DFT results

NdFeNi3B in P6/mmm / r2SCAN meta-GGA (remark: 4f moments left out) / net spin moment: 0.54 μ_B/atom
BaCa2Te3 in Cmcm / DFT (PBE) / density: 4.45 g/cm³ / energy relative to the most stable decomposition products: 175 meV per atom / cohesive energy per atom: 3.69 eV atom⁻¹
AcRh in Fm-3m / HSE06 hybrid DFT / calculated bandgap: 0.00 eV
Ba2BiNbO6 in I4/m / HSE06 hybrid DFT / calculated bandgap: 3.28 eV; vs measured: Ba2BiNbO6 (double perovskite, R-3): band gap 2.8 eV (film, 300 K, UV-vis-NIR absorption)
SnTaOF5 in P-1 / r2SCAN+rVV10 / density: 5.91 g/cm³ / energy relative to the most stable decomposition products: 15 meV per atom / cohesive energy per atom: 5.44 eV atom⁻¹
BaBeSiO4 in P6_3 / r2SCAN meta-GGA / density: 4.36 g/cm³ / energy relative to the most stable decomposition products: -15 meV per atom / cohesive energy per atom: 6.31 eV atom⁻¹
Cs2Ni3S2 in R-3m / r2SCAN meta-GGA / maximum on-site magnetic moment: 0.67 Bohr magnetons / magnetic polarization J: 0.12 T / abs(P(E_F)): 100 % / energetic preference for ferromagnetism over the lowest-lying alternative ordering: 0.0 meV per magnetic atom
AgCuS2 in I-42d / r2SCAN+rVV10 / volume: 19.4 A^3/atom
U3AsP3 in Cc / r2SCAN meta-GGA / formation energy from the elements: -1.18 eV atom⁻¹
ScRuSi in P-62m / DFT (PBE) / bulk modulus B: 159 GPa
NbO2 in Immm / r2SCAN meta-GGA / calculated smallest valence-to-conduction band separation at the same k-point: 1.31 eV
MgF2·5H2O in P-1 / r2SCAN+D3 / net spin moment: 0.00 μ_B/atom
TbSF in P4/nmm / DFT (PBE) / shear modulus: 55 GPa / Young's modulus: 140 GPa
NaSbS2 in Pc / rev-vdW-DF2 / density: 3.57 g/cm³ / energy relative to the most stable decomposition products: 23 meV per atom; vs measured: NaSbS2 (β, NaCl type, high-temperature modification, Fm-3m): density 3.54 g/cm³ (directly measured, not X-ray density)
InSBr in Pmn2_1 / r2SCAN meta-GGA / formation energy from the elements: -0.84 eV atom⁻¹
AcTeBr in P4/nmm / HSE06 hybrid DFT / calculated smallest valence-to-conduction band separation at the same k-point: 1.46 eV